DFT results

At the PBEsol level, TaCrS4 in Cmmm, No. 65 (+0.75% strain applied along the [010] axis) shows a net magnetization of 0.44 Bohr magnetons per atom.

At the MACE-MPA-0+D3(BJ) (machine-learned potential) level, Sn5O6 in P2_1/c, No. 14 (under uniaxial strain of +2% in the [001] direction, other dimensions fixed) shows a total energy per atom referenced to zero strain of 2.014 meV per atom and a σ_uniaxial (tensile > 0) of 1.815 GPa.

At the r2SCAN level, rhombohedral potassium iodate in R3m, No. 160 (input structure: R3, No. 146) shows a relative energy E_rel (reference: P1 structure) of 7.30 meV per atom.

According to Stillinger-Weber (force field), HgCd2Te3 in P3m1, No. 156 has an incompressibility of 43 GPa.

According to vdW-DF-cx, rock-salt zirconium nitride has an elastic stiffness coefficient c44 of 118.8 GPa, a Poisson's ratio from the Hill-averaged bulk and shear moduli of 0.257, a longitudinal wave speed cL in a polycrystal of 8.112 km s⁻¹, a polycrystalline transverse sound velocity of 4.640 km s⁻¹ and a ΘD (elastic) of 671.6 K. In experiments on ZrN (Fm-3m), the C44 is 138 GPa (rock salt), the Poisson's ratio is 0.22 (sound velocity) and the Debye temperature is 515 K (B1, calorimetric, computed per mole of metal atoms only, low-temperature specific heat).

According to r2SCAN, VSiC2 in P6_3mc, No. 186 (-1.5% strain applied along the [1-100] axis) has a mean lateral strain ε_lat of 0.345 %.

At the PBEsol level, ordered Hf0.5Zr0.5VSi2 in Pmm2, No. 25 shows an atomic volume of 15.3 Å³ per atom.

According to r2SCAN, Al7Ir3MoW in P312, No. 149 has a density of states within about 0.4 eV of the Fermi energy of 0.591 states/eV per atom.

At the PBE level, Ge2SiN4 in I-42d, No. 122 shows a calculated band gap of 2.37 eV.

According to PBEsol, a two-dimensional (2D) nanosheet of GaSbS3 has an electron affinity (EA) of 4.74 eV.

According to PBE, NaBiS2 (sodium bismuth sulfide) in R-3m, No. 166 ((0001) biaxial strain, ε = -0.8%) (remark: doubtful) has a mh* (harmonic average over directions) of 0.897 m₀.

According to GFN1-xTB (tight binding), ordered WS0.25Se1.75 in P3m1, No. 156 ((0001) biaxial strain, ε = -1.2%) (remark: doubtful) has a mh* (harmonic average over directions) of 1.210 m₀.

According to LDA, ilmenite-type lithium niobate in R-3, No. 148 has a calculated minimum direct energy gap of 3.928 eV. In the lab, LiNbO3 (R3c) shows a smallest direct gap of 4.3 eV (single crystal, 298 K, direct transition).

According to SevenNet-l3i5 (machine-learned potential), AuBaTeF in P4/nmm, No. 129 (remark: without LO-TO splitting) has a highest phonon wavenumber at q = 0 (without LO–TO splitting) of 213 cm⁻¹.

At the PBE level, InB2N2P in Imm2, No. 44 shows a density of states within about 0.2 eV of the Fermi energy of 0.084 states/eV per atom.

According to HSE06, ScYSi2O7 in C2, No. 5 (-1% strain applied along the [100] axis) has a calculated minimum direct energy gap of 6.857 eV.

According to rigid-ion Morse (force field), SnSiO4 in P2 (-2.4% biaxial strain in the (100) plane) has a total energy per atom referenced to zero strain of 2.629 meV per atom and an average of the two in-plane principal stresses (tension taken as positive) of -1.156 GPa.

At the PBE level, AgPO3 (silver metaphosphate) in R3m, No. 160 shows an atomic volume of 16.1 Å³ per atom. Experiment gives AgPO3 (P21/c) a volume of 13.24 Å³/atom (293 K, diffraction).

According to HSE06@PBE, AlGa6N7 in C2/m, No. 12 has a calculated minimum direct energy gap of 2.068 eV.

At the PET-OMAD-S+D3(BJ) (machine-learned potential) level, Sc2YN3 in P-3m1, No. 164 (under uniaxial strain of +1.6% in the [1-100] direction, other dimensions fixed) shows a total energy per atom referenced to zero strain of 3.630 meV per atom and a σ_uniaxial (tensile > 0) of 6.021 GPa.

According to PBE+U, Nb2MnMg2O8 in C2/c, No. 15 has a unit-cell parameter a of 19.50 Å, a lattice parameter b of 6.058 Å, a lattice constant c of 5.217 Å and a conventional-cell β of 90.20 °.

According to LDA, GaB2As3 in P3m1 has a calculated band gap of 0.00 eV.

At the PET-OMat-S (machine-learned potential) level, Pt4ZrSc in F-43m, No. 216 shows a Voigt–Reuss–Hill shear modulus of 89.91 GPa, a VRH-averaged elastic modulus E of 233.3 GPa, an elastic stiffness coefficient c11 of 276.6 GPa, an elastic stiffness coefficient c12 of 149.8 GPa and an elastic stiffness coefficient c44 of 113.7 GPa.

At the PBE level, Cu2La in P6/mmm, No. 191 shows an atomic volume of 21.0 Å³ per atom. Experimentally, it has a volume of 20.81 Å³/atom (diffraction).

According to PBE, Si3As3N in P6_3/m, No. 176 (under biaxial strain of +3% in the (0001) plane, other dimensions fixed) has a calculated band gap of 0.00 eV.

At the PET-OMAD-S (machine-learned potential) level, Sn2In3CuAg2 in Pm, No. 6 shows a Voigt–Reuss–Hill shear modulus of 14.36 GPa and a VRH-averaged elastic modulus E of 39.87 GPa.

According to PBE, AlCuCoRh in F-43m, No. 216 has an atomic volume of 12.6 Å³ per atom.

According to MACE-MPA-0 (machine-learned potential), RuO2 (ruthenium(IV) oxide) in I4_1/amd, No. 141 has a ΔE relative to the rutile structure of 179.0 meV per atom.

According to MACE-MPA-0+D3(BJ) (machine-learned potential), In3GaSe2S2 in R3m (+3% biaxial strain in the (0001) plane, other dimensions held) has a total energy per atom referenced to zero strain of 15.21 meV per atom and an average of the two in-plane principal stresses (tension taken as positive) of 2.794 GPa.

At the PBE level, Zn6S4SeTe in P3m1, No. 156 shows an atomic volume of 22.2 Å³ per atom.

At the rSCAN level, hcp nickel shows a density of states within about 0.2 eV of the Fermi energy of 1.920 states/eV per atom, a near-EF spin polarization of -85.65 % and a maximum local spin moment of 0.794 μ_B. Experimentally, Ni (Fm-3m) has an ordered moment of 0.62 μB (for Ni, neutron scattering).

According to r2SCAN, ordered Hf0.25Ti0.25Zr0.5O2 in P-42m, No. 111 (under uniaxial strain of +3% in the [001] direction, other dimensions fixed) has a calculated minimum direct energy gap of 3.769 eV.